At the HSE03 level, trigonal AlGa2N3 (P3m1) (P3m1 ordered phase, 17% dissimilar pairs) shows a calculated band gap of 3.64 eV. In experiments on AlGa2N3 (alloy, P63mc), the band gap is 4.09 eV (film, photoluminescence peak).

According to hybrid DFT (HSE06), monoclinic HfPtSe4 (P2/m) ((100) in-plane biaxial strain of +2.4%) has a calculated band gap of 0.50 eV.

At the HSEsol level, NaSnP (P63mc) shows a calculated band gap of 1.09 eV. In experiments on it, the optical gap is 0.95 eV (from a Tauc plot for an indirect gap, at an unstated temperature, by diffuse reflectance).

According to hybrid DFT (HSE06), GeSiO4 (Cm) (Cm order with 50% unlike pairs) has a calculated band gap of 5.90 eV.

According to GFN1-xTB (tight binding), tetragonal Ge2Si (I-4m2) ((001) in-plane biaxial strain of +2%) has a calculated band gap of 0.19 eV.

At the DFT (r2SCAN) level, B1 CSn shows a calculated band gap of 0.00 eV.

According to DFT (r2SCAN), hexagonal AgAsCa (P6_3/mmc) (+3% strain along [11-20], no Poisson relaxation) has a calculated band gap of 0.00 eV.

According to DFT (PBEsol), InGa6AlN8 (Cm) has a calculated band gap of 1.49 eV.

At the DFT (PBE) level, orthorhombic BiO4Sb (Cmmm) shows a calculated band gap of 0.82 eV.

According to GW (G₀W₀@PBE), trigonal Mg2O3Zn (P-3m1) ((0001) in-plane biaxial strain of +0.75%) has a calculated band gap of 4.97 eV.

At the PBE+D3(BJ) level, NbReS2Se2 (P-6m2) (-3% biaxial strain in the (0001) plane) shows a calculated band gap of 0.00 eV.

At the optB88-vdW level, monoclinic Mo2N3W (Cm) shows a calculated band gap of 0.00 eV.

According to hybrid DFT (HSE06), trigonal ordered W0.5Mo0.5SeTe (P3m1) has a calculated band gap of 0.93 eV.

According to PBEsol0, Sn2Ge2SSe3 (Pm) has a calculated band gap of 1.59 eV.

According to HSE06@PBE, trigonal LuO3Y (P3m1) has a calculated band gap of 5.94 eV.

According to GFN1-xTB (tight binding), Ag2ClBr (R-3m) has a calculated band gap of 1.79 eV.